DFT results

With DFT-PBEsol, we obtain for Ge2SbScSe5 (space group P3m1, #156) (remark: doubtful: it includes the strain energy of another functional's geometry) a ΔE_f of -0.64 eV/atom.
Calculations on RbCOF3 (space group P21/c) with PBE+D3(BJ) (remark: doubtful: it includes the strain energy of another functional's geometry) yield a ΔE_f of -2.04 eV/atom.
With PBE+U, we obtain for CsZnVO4 (space group Pna21) a ΔE_f of -2.28 eV/atom.
Calculations on Bi4EuMg4Yb (space group C2/m, #12) with SevenNet-0 (machine-learned potential) yield a ΔE_f of -0.55 eV/atom.
With DFT-PBE, we obtain for CdO4Sc2 (space group R3m, #160) (remark: doubtful: it includes the strain energy of another functional's geometry) a ΔE_f of -2.73 eV/atom.
With PBE+D3(BJ), we obtain for IPTa (space group P-6m2, #187) (ordered P-6m2 structure with 35% unlike-atom pairs) a ΔE_f of -0.29 eV/atom.
With PBE+D3(BJ), we obtain for W2MoVS8 (space group Pmm2) a ΔE_f of -0.97 eV/atom.
With DFT-PBE, we obtain for Ba2N (space group R-3m, #166) a ΔE_f of -0.44 eV/atom.
With DFT-r2SCAN, we obtain for LiBiO3 (space group R-3) (remark: doubtful: it includes the strain energy of another functional's geometry) a ΔE_f of -1.32 eV/atom.
Calculations on EuLa2Te4 (space group I-42d, #122) with PBE+U yield a ΔE_f of -1.88 eV/atom.
Calculations on Sr2PH (space group P3m1) with vdW-DF-cx yield a ΔE_f of -0.91 eV/atom.
Calculations on GeSi4Sn (space group P3m1, #156) with RPBE yield a ΔE_f of 0.10 eV/atom.
Calculations on ordered In0.5Ga0.5Sb (space group P3m1, #156) with DFT-PBEsol yield a ΔE_f of -0.07 eV/atom.
Calculations on YSc3B4O12 (space group R32) with DFT-PBE (remark: doubtful: it includes the strain energy of another functional's geometry) yield a ΔE_f of -3.09 eV/atom.
With DFT-PBE, we obtain for AgAlCoIr (space group F-43m, #216) a ΔE_f of 0.01 eV/atom.
Calculations on BeS2Zn (space group P3m1, #156) with MACE-MPA-0 (machine-learned potential) yield a ΔE_f of -0.88 eV/atom.
With DFT-r2SCAN, we obtain for beta-CrPO4 (space group Cmcm) (remark: not the ground state) a ΔE_f of -2.45 eV/atom.
With DFT-PBEsol, we obtain for Ag2PbTe3 (space group Cc, #9) a ΔE_f of -0.01 eV/atom.
With DFT-r2SCAN, we obtain for C8PbSi7 (space group P3m1, #156) (remark: doubtful: it includes the strain energy of another functional's geometry) a ΔE_f of 0.01 eV/atom.
Calculations on ScTi2FeO6 (space group R3) with DFT-r2SCAN (remark: doubtful: it includes the strain energy of another functional's geometry) yield a ΔE_f of -3.04 eV/atom.
With r2SCAN+rVV10, we obtain for Be12Ta (space group I4/mmm, #139) (remark: doubtful: it includes the strain energy of another functional's geometry) a ΔE_f of -0.15 eV/atom.
With DFT-PBEsol, we obtain for B4Ga2N3P3 (space group Cm, #8) a ΔE_f of -0.32 eV/atom.
Calculations on CsF10Mn2Sc (space group Pmma, #51) with PBE+U yield a ΔE_f of -3.17 eV/atom.
Calculations on O5Ta2 (space group Pmm2, #25) with DFT-PBE yield a ΔE_f of -2.77 eV/atom. In the lab, O5Ta2 (phase not stated) shows a formation enthalpy of -2100 kJ/mol, or -3.1 eV/atom (298 K).
With DFT-PBEsol, we obtain for Pt2Co2SiGe3 (space group Pm) a ΔE_f of -0.47 eV/atom.
With MACE-MPA-0 (machine-learned potential), we obtain for ScNbC2 (space group R-3m) a ΔE_f of -0.64 eV/atom.
With DFT (LDA), we obtain for Pb2ZrTiO6 (space group Imm2) (remark: doubtful: it includes the strain energy of another functional's geometry) a ΔE_f of -2.69 eV/atom.
Calculations on O8TiV3 (space group Pmm2, #25) with PW91 (remark: doubtful: it includes the strain energy of another functional's geometry) yield a ΔE_f of -2.59 eV/atom.
Calculations on ordered Hg0.4Zn0.6S0.4Se0.6 (space group R3m, #160) with DFT-r2SCAN (remark: doubtful: it includes the strain energy of another functional's geometry) yield a ΔE_f of -0.58 eV/atom.
With TPSS, we obtain for Cl2CsIPb (space group Pmmm, #47) (remark: doubtful: it includes the strain energy of another functional's geometry) a ΔE_f of -1.39 eV/atom.
Calculations on TaCoGe2Si2 (space group R3m) with DFT-PBE yield a ΔE_f of -0.13 eV/atom.
Calculations on beta-NNb2 with MACE-MPA-0 (machine-learned potential) yield a ΔE_f of -0.87 eV/atom. As measured, it has a formation enthalpy of -255.6 kJ/mol (298.15 K, combustion bomb calorimetry).